{"formula": "ordered Sr₀.₅Ba₀.₅TiO₃", "sg": "P4/mmm, no. 123", "xc": "DFT (r2SCAN)", "remark": "doubtful: it includes the strain energy of another functional's geometry", "ΔH_f [eV/atom]": -3.43}
{"formula": "rhombohedral Sb", "case": "+1.5% [112̄0] uniaxial strain", "xc": "DFT (r2SCAN)", "E(ε) − E(0) [meV per atom]": 1.403, "uniaxial stress σ (positive in tension) [GPa]": 0.935}
{"formula": "RuPd₂NiGe₂", "sg": "P4̄m2, no. 115", "xc": "PW91", "computed bandgap [eV]": 0.00}
{"formula": "SnGeN2", "sg": "Ima2", "case": "+1% biaxial strain in the (001) plane", "xc": "PET-OMAD-S+D3(BJ) (machine-learned potential)", "V/N [Å³ per atom]": 13.7}
{"formula": "CrCl3", "case": "sheet", "xc": "revPBE", "highest spin moment of any atom [Bohr magnetons]": 2.739}
{"formula": "MgSiP₂", "sg": "P3m1, no. 156", "xc": "DFT (PBE)", "V/N [Å³ per atom]": 21.8, "observed": "MgSiP2 (I-42d): volume 20.65 Å³/atom (diffraction)"}
{"formula": "Ti₂CoCu", "sg": "P4/mmm, no. 123", "xc": "DFT (PBE)", "net magnetization [μ_B/atom]": 0.11}
{"formula": "CoAl₂", "sg": "Cmmm, no. 65", "xc": "DFT-LDA", "average DOS within approximately ±0.2 eV of the Fermi level [states/eV per atom]": 0.429}